Benchmark for K2NiP2 (Cmcm)

Volume
- experiment: 24.76 Å³/atom (diffraction)
- calculated, DFT-HSE06: 24.78 Å³/atom
- calculated, r2SCAN+rVV10: 23.82 Å³/atom
- calculated, DFT-r2SCAN: 24.4 Å³/atom
- calculated, DFT-PBE: 25.15 Å³/atom
- calculated, r2SCANh: 24.36 Å³/atom